Simulation summary

tetragonal Ta5Ge3 (#140) was studied in PBE, where its cell volume per atom equals 16.8 Å³/atom.
mullite-type Ga4Bi2O9 was studied in HSE06+D3, where its cell volume per atom equals 12.7 Å³/atom. In the lab, it shows a volume of 12.95 Å³/atom (300 K, diffraction).
Li2In2SiS6 (Cc) (on the r2SCAN structure) was studied in G₀W₀@HSE06, where its computed direct band gap equals 4.10 eV. In experiments on it, the band gap is 3.61 eV.
Within r²SCAN, CrB-type NbB is found to have a cohesive energy of 7.16 eV per atom.
Within BLYP, thenardite-type Cd2SiO4 is found to have a cell volume per atom of 13.5 Å³/atom.
monoclinic Nb2K3AsSe11 (#9) was studied in BLYP (remark: it relaxed far from the starting structure), where its computed direct band gap equals 1.26 eV.
InNbO4 (P2/c) was studied in B3LYP, where its computed direct band gap equals 5.17 eV.
thortveitite-type Mn2P2O7 (C2/m) was studied in r2SCAN+D3 (remark: D3 may have made this false), where its cell volume per atom equals 11.3 Å³/atom. In the lab, it shows a volume of 11.45 Å³/atom (diffraction).
Within vdW-DF-cx, cubic Co3O4 (#227) is found to have a formation energy of -1.12 eV per atom. When it is measured, the formation enthalpy is -216.3 kcal/mol, or -1.34 eV/atom (spinel, 298 K).
tetragonal Sn2ZnSr2OS6 (#113) was studied in HSEsol, where its length of lattice vector a equals 9.613 Å and its lattice parameter c equals 6.283 Å. Experimentally, it has a = 9.664, c = 6.33 Å (tetragonal).
cubic Ag (#225) was studied in PBEsol, at 300 K with vibrations, on the crystal relaxed again in that, where its cell volume per atom equals 16.9 Å³/atom. When it is measured, the volume is 16.87 Å³/atom (diffraction).
jamesonite (FePb4Sb6S14) was studied in BLYP (remark: it relaxed far from the starting structure), where its length of lattice vector a equals 4.311 Å, its lattice constant b equals 20.226 Å, its lattice parameter c equals 16.594 Å and its unit-cell angle β equals 94.06 degrees.
D019 Al3Y (#194) was studied in LDA, where its cell volume per atom equals 18.7 Å³/atom.
Within B3LYP, chalcopyrite ZnSiAs2 is found to have a high-frequency dielectric constant ε∞ of 10.6. Experiment gives ZnSiAs2 (I-42d) an electronic permittivity of 10.475 (along c).
Sm2Mn3Sb4S12 (C2/m) (on the r2SCAN structure) was studied in LC-ωPBE (remark: 4f levels left out), where its computed direct band gap equals 6.29 eV. Experiment gives it an optical gap of 1.5 eV.
Within rVV10, IrO2 (P42/mnm) is found to have a length of lattice vector a of 4.556 Å and a lattice parameter c of 3.217 Å. Experimentally, it has a = 4.49, c = 3.14 Å (rutile).
Within PBE+D3, alpha-Al2SrO4 is found to have a formation energy of -3.09 eV per atom. Experimentally, it has a formation enthalpy of -2338.9 kJ/mol, or -3.463 eV/atom (298 K).
orthorhombic Ba2SiO4 was studied in rev-vdW-DF2, where its formation energy equals -3.17 eV per atom. Experimentally, it has a formation enthalpy of -2284.9 kJ/mol, or -3.383 eV/atom (298 K).
D023 Al3Hf was studied in r²SCAN, where its cell volume per atom equals 16.9 Å³/atom.
Within HSE06 with spin-orbit coupling, orthorhombic ZrCuRbS3 (#63) (geometry optimized with r2SCAN) is found to have a computed band gap Eg of 1.50 eV. Experiment gives it a band gap of 1.44 eV (diffuse reflectance).
calcite-type VBO3 (R-3c) was studied in r²SCAN, where its cohesive energy equals 6.52 eV per atom.
Within r2SCAN+D3, triclinic Mo2Ag2O7 is found to have a high-frequency dielectric constant ε∞ of 5.63.
Within LDA, cubic GaSb is found to have a TO phonon frequency at Γ of 225 cm^-1. In experiments on GaSb (F-43m), the zone-centre TO phonon is 231 cm⁻¹ (zincblende, single crystal, 300 K, Raman scattering).
PdGa (P213) was studied in rVV10, where its length of lattice vector a equals 5.007 Å. Measurements on it find a = 4.88 Å (FeSi type (B20)).